CaAgAs (P4/nmm) by GGA-PBE → calculated density 5.53 g/cm3, energy above the lowest-energy combination of other phases 55 meV atom⁻¹, cohesive energy 3.20 eV/atom, Fermi-level density of states 0.01 per eV per atom
CaGeF6 (R-3, #148) by HSE06 hybrid DFT → E_f -3.20 eV/atom
SrSb3 (C2/m) by r2SCAN+rVV10 → calculated band-gap energy 0.00 eV
Pb2Cu5O8 (Imm2) by r2SCAN meta-GGA → atomic volume 13.7 Å^3/atom
Li2SiN2 (I-42d, #122) by r2SCAN meta-GGA → atomic volume 9.2 Å^3/atom
RbAg3Te2 (C2/m, #12) by r2SCAN meta-GGA → atomic volume 29.0 Å^3/atom; vs observed: volume 28.47 Å³/atom (diffraction)
Ce2PdN2H2 (I4/mmm, #139) by r2SCAN meta-GGA → net magnetization 0.00 μ_B/atom
CsTcBr3 (Pm-3m, #221) by r2SCAN+rVV10 → largest atomic magnetic moment 3.62 μ_B, saturation magnetization 0.00 T, energy of the lowest non-ferromagnetic order relative to the ferromagnetic state -307 meV per magnetic atom